DFT results

Calculations on β-CsCl with GW (G0W0@PBE) yield a calculated lowest direct band-gap energy E_dir of 7.657 eV. Experiment gives CsCl (Pm-3m) a band gap of 8.3 eV.
With GW (G0W0@LDA), we obtain for SnSiO4 [Cmmm, no. 65] (-4.5% biaxial strain in the (100) plane) a calculated band-gap energy of 5.16 eV.
With PET-MAD-S 1.6 (machine-learned potential), we obtain for Ti3AlC2 [P63/mmc] (-0.5% biaxial strain in the (0001) plane) a cell volume per atom of 12.7 Å3/atom.
With PBEsol, we obtain for Ni3Zn [Pm-3m, no. 221] a calculated band-gap energy of 0.00 eV.
With LDA, we obtain for rock-salt GeS [Fm-3m, no. 225] a cell volume per atom of 18.6 Å3/atom. Experiment gives GeS (Pnma) a volume of 20.54 Å³/atom (diffraction).
Calculations on TaMnCoAl [F-43m, no. 216] with PBE yield a cell volume per atom of 13.2 Å3/atom.
Calculations on In2AlAsSb2 [F222, no. 22] (+1.5% biaxial strain in the (001) plane) with PBEsol yield a N(E) within ~0.2 eV of EF of 0.411 states/eV per atom, a strain energy per atom of 3.780 meV per atom and a ⟨σ∥⟩ (tension positive) of 1.685 GPa.
With PBEsol, we obtain for SeSi3O8 [C2, no. 5] a heat of formation of -2.25 eV per atom.
Calculations on Cs2BaZrS4 [P-3m1, no. 164] (at 2 GPa) with CHGNet 0.3.0 (machine-learned potential) yield a cell volume per atom of 29.7 Å3/atom.
Calculations on Ag2S [Pn-3m, no. 224] with PBE+D3 yield a bulk elastic modulus of 52 GPa.
With MACE-MPA-0 (machine-learned potential), we obtain for NbAg5Sn2 [Pmm2, no. 25] a heat of formation of 0.10 eV per atom.
Calculations on NaBiZr2O6 [P4/mmm] (on the lattice of NaBiTi2O6) with WC (remark: doubtful) yield an orientationally averaged effective hole mass (harmonic average) of 1.458 m₀.
Calculations on AsBNP [P3m1] with revPBE+D3(BJ) yield a N(E) within ~0.2 eV of EF of 0.351 states/eV per atom and an average vF of 4.237 10⁵ m/s.
With PBE, we obtain for FeNiO2 [P3m1, no. 156] (-3.6% biaxial strain in the (0001) plane) a cell length a of 2.901 Å, a unit cell dimension c of 15.48 Å, a mass per unit volume of 6.469 g/cc, an average nearest-neighbor distance of 2.101 Å, a minimum first-shell distance around Fe of 2.097 Å and a longest Fe bond length in the first coordination shell of 2.150 Å.
Calculations on GaAl2NP2 [P3m1, no. 156] with PET-MAD-S 1.6+D3(BJ) (machine-learned potential) (remark: without LO-TO splitting) yield an ω_max(Γ) of 608 cm⁻¹.
With GFN1-xTB (tight binding), we obtain for In2GaN3 [Cm] (-2.4% uniaxial strain along [001]) a strain energy per atom of 2.362 meV per atom and a uniaxial tensile stress (negative in compression) of -1.979 GPa.